* AgInTe2 [I-42m], biaxial ε∥ = +1%, (110) plane: PBEsol (remark: without LO-TO splitting) highest phonon wavenumber at q = 0 (without LO–TO splitting) 212 cm-1; vs lab value: unstrained AgInTe2 (I-42d): highest zone-centre phonon = 168 cm⁻¹ (far-infrared reflectivity)
* Ti2Mo [I4/mmm]: r²SCAN (remark: without LO-TO splitting) highest phonon wavenumber at q = 0 (without LO–TO splitting) 277 cm-1
* CoNiRu4 [P4/mmm]: HSE06 (remark: without LO-TO splitting) highest phonon wavenumber at q = 0 (without LO–TO splitting) 269 cm-1
* Nb2VMn3 [P4/mmm], +2% biaxial strain in the (110) plane: MACE-MPA-0 (machine-learned potential) (remark: without LO-TO splitting) highest phonon wavenumber at q = 0 (without LO–TO splitting) 265 cm-1
* 27R-SiC, +3% uniaxial deformation along [1-100], cell otherwise fixed: MEAM (force field) (remark: without LO-TO splitting) highest phonon wavenumber at q = 0 (without LO–TO splitting) 1178 cm-1; vs lab value: unstrained SiC (3-layer polytype, F-43m): highest zone-centre phonon = 795 cm⁻¹ (Raman)
* Sn5Ge4Si [Imm2], at 6 gigapascals: r²SCAN (remark: without LO-TO splitting) highest phonon wavenumber at q = 0 (without LO–TO splitting) 372 cm-1
* MgBe4S2Se3 [Imm2]: PBEsol (remark: without LO-TO splitting) highest phonon wavenumber at q = 0 (without LO–TO splitting) 602 cm-1
* Ba2MgCl6 [P-62m]: PET-OMat-S (machine-learned potential) (remark: without LO-TO splitting) highest phonon wavenumber at q = 0 (without LO–TO splitting) 243 cm-1
* NaCl-type SnSe, -4.5% axial strain in the [111] direction: LDA (remark: without LO-TO splitting) highest phonon wavenumber at q = 0 (without LO–TO splitting) 71 cm-1
* YTeF [P63mc], in the YSeF lattice: PBEsol+D3(BJ) (remark: without LO-TO splitting) highest phonon wavenumber at q = 0 (without LO–TO splitting) 319 cm-1
* Ti2VMoN4 [P-6m2]: PET-OMAD-S (machine-learned potential) (remark: without LO-TO splitting) highest phonon wavenumber at q = 0 (without LO–TO splitting) 645 cm-1
* Lu2S3 [Pnma], in the Sb2S3 lattice: HSE06+D3(BJ) (remark: without LO-TO splitting) highest phonon wavenumber at q = 0 (without LO–TO splitting) 312 cm-1; vs lab value: Lu2S3 (R-3c): highest zone-centre phonon = 312 cm⁻¹ (doped, highest Raman peak)
* LiTaN2 [R-3m]: PBEsol (remark: without LO-TO splitting) highest phonon wavenumber at q = 0 (without LO–TO splitting) 676 cm-1
* Ni3PdTl8 [Pm-3m]: PBEsol (remark: without LO-TO splitting) highest phonon wavenumber at q = 0 (without LO–TO splitting) 149 cm-1
* Hf3PbO8 [Immm], biaxial ε∥ = -3%, (001) plane: r²SCAN (remark: without LO-TO splitting) highest phonon wavenumber at q = 0 (without LO–TO splitting) 840 cm-1
* RbK4AuP2 [R-3m]: HSE03 (remark: without LO-TO splitting) highest phonon wavenumber at q = 0 (without LO–TO splitting) 304 cm-1